Simulation summary

rhombohedral Am3CeO8 in R-3m by r2SCAN => cell volume per atom 13 A^3/atom
monoclinic MnCoLi3O5 in C2/m by r2SCAN+U => cell volume per atom 8 A^3/atom
monoclinic SnCa5S6 in C2/m by r2SCAN => cell volume per atom 24 A^3/atom
Mg2Au6Al in P42/mnm by r2SCAN => cell volume per atom 17 A^3/atom
tetragonal Ga3Pd12Fe in P4/mmm by r2SCAN => cell volume per atom 15 A^3/atom
orthorhombic Ga5Rh2Sc5 in Immm by r2SCAN => cell volume per atom 18 A^3/atom
tetragonal SnZn2IrBa in P4/mmm by r2SCAN => cell volume per atom 25 A^3/atom
orthorhombic Al4La3 in Immm by r2SCAN => cell volume per atom 28 A^3/atom
tetragonal GaPtMg2Ba in P4/mmm by r2SCAN => cell volume per atom 26 A^3/atom
orthorhombic TaGaBi2O7 in Imma by r2SCAN => cell volume per atom 13 A^3/atom
orthorhombic Ga2Ru2La7 in Imm2 by r2SCAN => cell volume per atom 29 A^3/atom
Sc3Pt3Al2 in P63/mcm by r2SCAN => cell volume per atom 18 A^3/atom
hexagonal In3AuCa3Ge2 in P-62m by r2SCAN => cell volume per atom 24 A^3/atom
orthorhombic ZnCu2Pd6 in Fmmm by r2SCAN => cell volume per atom 14 A^3/atom
triclinic Eu2(C2O4)(HPO3)2·4H2O in P-1 by r2SCAN => cell volume per atom 11 A^3/atom; vs measured: volume = 10.88 Å³/atom (296 K, diffraction)
CdSc2Se4 in Fd-3m by r2SCAN+rVV10 => cell volume per atom 25 A^3/atom
tetragonal ZnPtSrSi2 in I-4m2 by r2SCAN => cell volume per atom 18 A^3/atom
C12H10CoN4O6V2 in P-1 by r2SCAN+rVV10 => cell volume per atom 10 A^3/atom
tetragonal Pt9TaY2 in P4/mmm by r2SCAN => cell volume per atom 17 A^3/atom
monoclinic AgYBaS3 in C2/m by r2SCAN+rVV10 => cell volume per atom 24 A^3/atom
MnFeIrGa in F-43m by r2SCAN => cell volume per atom 13 A^3/atom
Ti3VW in P-1 by r2SCAN => cell volume per atom 16 A^3/atom
trigonal CsTcS2O8 in P-3 by r2SCAN => cell volume per atom 15 A^3/atom
Mn3O2(BO3) in P2/m by r2SCAN+U => cell volume per atom 10 A^3/atom; vs measured: Mn3O2(BO3) (Pbam): volume = 9.74 Å³/atom (diffraction)
monoclinic C7H6O5 in P21/c by r2SCAN+rVV10 => cell volume per atom 9 A^3/atom
rhombohedral Pd17La2 in R-3m by r2SCAN => cell volume per atom 17 A^3/atom
monoclinic ZrFeCsSe3 in P21/m by r2SCAN+rVV10 => cell volume per atom 27 A^3/atom
orthorhombic InSr3 in Immm by r2SCAN => cell volume per atom 44 A^3/atom
monoclinic Tb2Te4O11 in C2/c by r2SCAN => cell volume per atom 15 A^3/atom; vs measured: volume = 14.54 Å³/atom (diffraction)
monoclinic PdRhSb4 in P21/c by r2SCAN => cell volume per atom 23 A^3/atom
Cr2Zn9Ga3 in P-3m1 by r2SCAN => cell volume per atom 15 A^3/atom
monoclinic AuRb2H3 in C2/c by r2SCAN => cell volume per atom 23 A^3/atom